First-principles data

Measurements on bulk SrS (face-centred cubic, Fm-3m) find a band gap of 4.3 eV. r2SCAN meta-GGA gives the (110) surface of rock-salt SrS (space group Fm-3m) (4.2 Å film) a theoretical energy band gap of 3.20 eV.
DFT (PBE) gives Cs₃KAg₂Bi₂ (space group Pm, no. 6) (remark: doubtful) a static dielectric constant ε0 of 14.1.
When Co (P63/mmc) is measured, the ordered moment is 1.72 μB (for Co, 0 K, neutron diffraction). DFT (PBEsol) predicts that hcp Co (space group P63/mmc) has a N(E) within ~0.4 eV of EF of 0.962 states/eV per atom, a spin polarization near the Fermi level of -48.20 % and a largest local magnetic moment (spin contribution) of 1.655 μB.
DFT-LDA predicts that a substitutional As impurity (site 2 of 2) in Te (space group C2, no. 5) (+1.5% biaxial strain in the (11-20) plane, 1/24 doping) has a substitution energy E_sub of 0.54 eV.
r2SCAN meta-GGA gives a Ga₄AlP₅(11-20) slab (space group R3m, no. 160) (7.7 Å thick layer) a valence band maximum below the vacuum level of 5.69 eV.
DFT (PBE) predicts that a Ga₂PAs(100) slab (space group Pmn2₁, no. 31) (5.9 Å thick layer) has an EA of 4.76 eV.
Measurements on InSe (layered, R3m) find an electron affinity of 4.45 eV (few layers). HSE06@PBE predicts that a free-standing 2D crystal of InSe (space group R3m, no. 160) (number of layers: 3) has an EA of 4.44 eV.
DFT (PBEsol) predicts that a tetragonal gamma-LiAlO₂(001) slab (14.1 Å thick layer) has a theoretical minimum direct band gap of 3.874 eV.
RPBE predicts that a TiSiC₂(11-20) slab (space group P3m1, no. 156) (9.7 Å thick layer) has a theoretical energy band gap of 0.95 eV.
Experimentally, Sn3N4 (γ, spinel, Fd-3m) has a band gap of 1.55 eV. HSE06 hybrid DFT predicts that β-Sn3N4 (space group P63/m) has a theoretical energy band gap of 1.37 eV.
r2SCAN meta-GGA gives an AgCuSn(001) slab (space group I4/mmm, no. 139) (6.3 Å thick layer) a mean nearest-neighbour distance of 2.687 Å, a vertical distance between the film's topmost and bottommost nuclei of 3.504 Å and a minimum atomic pair distance r_min of 2.666 Å.
AM05 predicts that the neutral N self-interstitial in InGaAl₂N₄ (space group P-42m, no. 111) (supercell of 32 atoms) (remark: doubtful) has a theoretical max. energy gap near EF of 0.628 eV.
PET-MAD-S 1.6 (machine-learned potential) predicts that Ta₃NbC₄ (space group P4/mmm, no. 123) has an enthalpy of formation of -0.72 eV/atom.
PET-OMat-S (machine-learned potential) predicts that PdNiGe2 (space group Pmc21) has a cell volume per atom of 15.1 Å³/atom.
Measurements on InSb (F-43m) find a volume of 34.12 Å³/atom (diffraction). DFT (PBEsol) predicts that InSb (space group Pa-3) has a cell volume per atom of 31.2 Å³/atom.
r2SCAN meta-GGA gives an YAlGe(100) slab (space group Cmcm, no. 63) (8.1 Å thick layer) a vacuum work function of 3.55 eV.
DFT (PBEsol) predicts that GeSi2C2Sn (space group P3m1) has a lattice parameter a of 3.481 Å, a cell length c of 8.841 Å, a density of 4.860 g/cm3, a mean nearest-neighbour distance of 2.055 Å and a minimum atomic pair distance r_min of 1.872 Å.
revPBE+D3 predicts that the (0001) surface of β-Si3N4 (space group P63/m) (7.3 Å film) has a valence band maximum below the vacuum level of 5.65 eV.
DFT (PBEsol) gives a neutral missing P atom (next to 1 Al and 3 Ga) in GaAlP₂ (space group R3m, no. 160) (pure-element reservoirs, 32-atom supercell) a formation energy of 3.28 eV.
DFT (PBEsol) gives a LaGaSb₂(110) slab (space group C222₁, no. 20) (4.3 Å thick layer) a vacuum work function of 4.55 eV.
HSE06 hybrid DFT gives ScGaAlN₃ (space group I4mm, no. 107) (biaxially strained by -2% in the (001) plane) a theoretical max. energy gap near EF of 1.892 eV and a theoretical ε(lowest unoccupied) − ε(highest occupied) of 1.892 eV.
r2SCAN meta-GGA gives a neutral C vacancy in Hf2CN (space group P-3m1) (36-atom cell, from the pure elements) a formation energy of 1.29 eV.
DFT (PBEsol) predicts that P substituting for O (site 1 of 3) in HfTi3O8 (space group C222) (1 in 24) has a substitution energy E_sub of 7.04 eV.
r2SCAN meta-GGA predicts that an Al atom occupying a Pb lattice site in a sheet of PbO (Al doping level: 25%) has a total spin magnetic moment of the cell of 1 μB and a largest local magnetic moment (spin contribution) of 0.144 μB.
DFT (PBE) gives an O atom occupying a N lattice site in WMoN₂ (space group P-6m2, no. 187) (5.56% O doping, +1% biaxial strain in the (0001) plane) a N(E) within ~0.4 eV of EF of 0.526 states/eV per atom.
SevenNet-l3i5 (machine-learned potential) predicts that PbSn (space group Pmma, no. 51) has a cell volume per atom of 41.5 Å³/atom.
DFT (PBEsol) gives a Zn₅S₄Te(100) slab (space group I-4m2, no. 119) (5.9 Å thick layer) an EA of 3.74 eV.
Experiment gives CeO2 (Fm-3m) a mean surface energy of 0.86 J/m² (surface enthalpy, hydrated surface, averaged over facets, calorimetry on nanoparticles). MACE-MPA-0 (machine-learned potential) predicts that a fluorite CeO₂(111) slab (6.2 Å thick layer) has a specific surface energy of 0.56 J/m^2.
r2SCAN meta-GGA gives Ta₂NbC₃ (space group C2/m, no. 12) a density of 12.14 g/cm3, a mean nearest-neighbour distance of 2.223 Å, a lattice parameter a of 13.79 Å, a cell length b of 3.162 Å, a cell length c of 6.327 Å and a β (conventional cell) of 103.3 °.
r2SCAN meta-GGA predicts that the (100) surface of Ti2BC (space group P21/m) (4.4 Å film) has a vacuum work function of 3.19 eV.
DFT (PBEsol) gives a LaNiBP(100) slab (space group P4/nmm, no. 129) (10.1 Å thick layer) a vacuum work function of 3.51 eV.
DFT (PBEsol) gives a neutral missing Mo atom in TaV₄Mo (space group F-43m, no. 216) (pure-element reservoirs, 24-atom supercell) a formation energy of 6.19 eV.